In experiments on LiF (Fm-3m), the volume is 8.17 Å³/atom (diffraction). Within PBE, cubic LiF in Pm-3n (no spin) is found to have a volume of 12.7 Å³ per atom.
Within r2SCAN+U+rVV10, SrCoO2 in I-42d is found to have a largest atomic moment of 2.46 μB, a magnetisation of 0.00 T and a lead of parallel spins over the best other order of -13 meV per magnetic atom.
trigonal Pb2Ca5S2I10 in P3m1 was studied in HSE06, where its calculated least direct gap equals 2.27 eV.
Within PBE, Er3V2B10 in P6/mmm is found to have a density of 7.92 g/cm³, an energy above competing phases of 31 meV/atom and a states at Fermi level of 0.19 per eV per atom.
Within HSE06, triclinic P2H2I3Cl in P1 is found to have a calculated least direct gap of 2.87 eV.
Within r2SCAN, tetragonal PmLiF4 in I41/a is found to have a density of 4.94 g/cm³ and an energy above competing phases of 19 meV/atom.
Within r2SCAN+U, monoclinic Cr2FeO7 in C2 is found to have a largest atomic moment of 3.55 μB, a magnetisation of 0.00 T and a lead of parallel spins over the best other order of -10 meV per magnetic atom.
Within r2SCAN, tetragonal TiBa3O5 in I4/mcm is found to have an energy of formation of -3.18 eV per atom.
Within r2SCAN+U, trigonal MoNiNaF6 in P321 is found to have an energy of formation of -2.69 eV per atom.
Within r2SCAN+U, orthorhombic perovskite VLaO3 is found to have an energy of formation of -3.27 eV per atom.
Within r2SCAN+U, RbNa2NiF6 in P-1 is found to have an energy of formation of -2.61 eV per atom.
Within PBE, hexagonal Ga3Ir2Mg2Sc in P-6m2 is found to have a density of 8.11 g/cm³, an energy above competing phases of 9 meV/atom, a cohesive energy of 4.24 eV/atom and a states at Fermi level of 0.42 per eV per atom.
monoclinic Au5CsTe3 in P21/m was studied in r2SCAN+rVV10, where its calculated band gap equals 0.69 eV.
Within PBE, hexagonal Pt9La2B6 in P6/mmm is found to have an energy of formation of -0.45 eV per atom.
tetragonal Sc2Ba2O5 in P4/nmm was studied in r2SCAN, where its bulk modulus equals 87 GPa.
When BaAuBi (P63/mmc) is measured, the volume is 31.84 Å³/atom (diffraction). BaAuBi in P63/mmc was studied in r2SCAN, where its volume equals 33.0 Å³ per atom.